{"compound": "strontium nitride (SrN6)", "space_group": "Fddd", "system": "(010) facet, 5.7-Å-thick slab", "method": "r²SCAN", "conduction band minimum below the vacuum level [eV]": 1.66}
{"compound": "PdAl intermetallic", "system": "slab cut parallel to the (110) plane, ~10 Å thick", "method": "GGA-PBEsol", "work function [eV]": 4.61}
{"compound": "Lu2S2Te", "space_group": "Immm", "system": "(010) surface, 5.2 Å film", "method": "r²SCAN+D3(BJ)-ATM+SOC", "remark": "doubtful: it includes the strain energy of another functional's geometry", "E_surf [J/m^2]": 0.51}
{"compound": "ordered Ge1.5Si1.5C2", "space_group": "C2", "system": "Ga(Si) defect (site 3 of 3), 1 in every 15 substituted", "method": "HSE", "mean density of states in a window of roughly ±0.4 eV centred on E_F [states/eV per atom]": 0.102}
{"compound": "AlGaPAs(11-20) surface", "space_group": "P3m1", "system": "5.9-Å-thick slab", "method": "GW (G₀W₀@r²SCAN)", "calculated band gap [eV]": 2.25}
{"compound": "strontium oxide (SrO)", "space_group": "P6_3/mmc", "system": "(10-11) facet, 14.9-Å-thick slab", "method": "N12-SX", "conduction band minimum below the vacuum level [eV]": 1.99, "measured": "SrO (Fm-3m): electron affinity = 1 eV"}
{"compound": "AgCuGa4 intermetallic", "space_group": "P4/mmm", "system": "(101) facet, 6.8-Å-thick slab", "method": "GGA-PBEsol", "remark": "doubtful: the cells may differ in a second way, such as a distortion that only some of them made, so their differences needn't come from the stated change", "work function [eV]": 4.30}
{"compound": "francium yttrium fluoride (FrY2F7)", "space_group": "Cmmm", "system": "Y(i)^0 defect, supercell size: 30 atoms", "method": "r²SCAN", "total spin moment per cell [μB]": 1, "largest single-site spin moment (m_max) [μB]": 0.232}
{"compound": "alpha-PbO2-type SnO2", "system": "P(O) defect, 1 in every 16 substituted", "method": "HSE", "calculated largest spacing between adjacent energy levels near the Fermi level [eV]": 1.204, "calculated occupied-unoccupied gap [eV]": 0.000, "measured": "SnO2 (Pbcn): band gap = 3.74 eV (film, optical transmission)"}
{"compound": "ordered Ga0.4Al0.6As(010) surface", "space_group": "Cm", "system": "8.0-Å-thick slab", "method": "HSE", "ionisation energy [eV]": 5.68}
{"compound": "Hf6PtSe2", "space_group": "P-62m", "method": "GGA-PBEsol", "remark": "without LO-TO splitting", "top zone-centre optical mode [cm-1]": 198}
{"compound": "calcium rhodium fluoride (Ca2RhF8)", "space_group": "C2/m", "system": "(001) facet, 8.5-Å-thick slab", "method": "vdW-DF2", "conduction band minimum below the vacuum level [eV]": 6.40}
{"compound": "Mg13Mn intermetallic", "space_group": "C2/m", "method": "rMS-RPBEl", "remark": "not the ground state", "magnetization M [μB per atom]": 0.24}
{"compound": "Pt4VS3Se7", "space_group": "Cm", "method": "HSE06+D3(BJ)", "magnetization M [μB per atom]": 0.12}
{"compound": "hafnium cobalt phosphide (HfCo2P2)", "space_group": "P-3m1", "system": "V(Co)^0 defect, supercell size: 30 atoms", "method": "r²SCAN", "mean density of states in a window of roughly ±0.4 eV centred on E_F [states/eV per atom]": 0.669}
{"compound": "SnTe", "space_group": "Pnma", "system": "Se substituting for Te, 12.5% Se", "method": "r²SCANh", "calculated largest spacing between adjacent energy levels near the Fermi level [eV]": 0.790, "calculated occupied-unoccupied gap [eV]": 0.790, "measured": "undoped SnTe (Fm-3m): band gap = 0.18 eV"}
{"compound": "HfZr2Ga2 intermetallic", "space_group": "P4/mbm", "method": "HSE", "atomic volume [Å3/atom]": 19.7}
{"compound": "Sr2PdAg3Ga4", "space_group": "P-4m2", "method": "r²SCAN+SOC", "mean density of states in a window of roughly ±0.4 eV centred on E_F [states/eV per atom]": 0.472}
{"compound": "SrAu2ZnSn", "space_group": "I-4m2", "system": "neutral Sn-on-Au antisite, 25-atom cell", "method": "r²SCAN+SOC", "mean density of states in a window of roughly ±0.4 eV centred on E_F [states/eV per atom]": 0.398}
{"compound": "titanium tin sulfide (TiSnS4)", "space_group": "P2_1/c", "system": "(001) facet, 9.1-Å-thick slab", "method": "r²SCAN", "ionisation energy [eV]": 5.50}
{"compound": "Sn2W2S7Se", "space_group": "Cm", "system": "Se(Sn)^0 defect (next to 5 S and 1 Se), supercell size: 36 atoms", "method": "GGA-PBEsol", "mean density of states in a window of roughly ±0.4 eV centred on E_F [states/eV per atom]": 0.363}
{"compound": "TaPd intermetallic", "space_group": "P4/nmm", "system": "Sc(Ta) defect, 1 in every 16 substituted", "method": "r²SCAN", "length of lattice vector a [angstrom]": 3.284, "unit-cell edge length c [angstrom]": 6.106, "doped-site bond distance d_avg, averaged over the 14 nearest neighbours [angstrom]": 2.996, "ΔV/V (per-atom volumes) [%]": 0.416}
{"compound": "chromium carbide (Cr23C6)", "space_group": "Fm-3m", "system": "W(Cr) defect (12-fold site), 1 in every 23 substituted", "method": "LDA", "mean density of states in a window of roughly ±0.4 eV centred on E_F [states/eV per atom]": 0.873}
{"compound": "AlSiP3", "space_group": "Pnma", "method": "HSEsol", "calculated lowest direct bandgap [eV]": 1.848}